Simulation summary

rVV10 gives Cu (Fm-3m) a volume per atom of 12.2 Å^3/atom. Measurements on it find a volume of 11.49 Å³/atom (180 K, diffraction).
PET-MAD-S 1.6+D3(BJ) (machine-learned potential) predicts that Ba3BPO3 (P6_3/mmc, hexagonal) (biaxial ε_∥ = +2%, (0001) plane) has a volume per atom of 22.4 Å^3/atom. In experiments on unstrained Ba3BPO3 (P63/mmc), the volume is 22.13 Å³/atom (diffraction).
PET-OMat-S (machine-learned potential) predicts that CsSb (F-43m) has a volume per atom of 89.3 Å^3/atom. In the lab, CsSb (P212121) shows a volume of 46.16 Å³/atom (diffraction).
SevenNet-0 (machine-learned potential) predicts that Fe3NiB4 (Pm, monoclinic) has a volume per atom of 7.9 Å^3/atom.
PET-OMAD-S (machine-learned potential) gives AuGaSTe (R3m, rhombohedral) a volume per atom of 25.2 Å^3/atom.
CHGNet 0.3.0 (machine-learned potential) gives TiMoC2 (R-3m, rhombohedral) (under an applied pressure of 9 GPa) a volume per atom of 9.9 Å^3/atom.
MACE-MPA-0 (machine-learned potential) gives SrAl2SnO6 (R32, rhombohedral) a volume per atom of 10.9 Å^3/atom.
PET-OMat-S+D3(BJ) (machine-learned potential) gives monoclinic Cu2GeS3 a volume per atom of 18.0 Å^3/atom.